Computed values

KNaSe (space group Pnma) by PBE → a 8.140 angstrom, cell length b 4.828 angstrom, lattice constant c 8.797 angstrom; vs measured: a = 8.063, b = 4.817, c = 8.651 Å (Guinier X-ray powder diffraction, on the paper's own axes)
YB6 (space group Pm-3m), Ca substituting for Y, 1 in 4 by r²SCAN → a 4.099 angstrom, avg. dopant–NN distance (24 neighbors) 3.012 angstrom, per-atom volume change ΔV/V$_{0}$ 0.660 %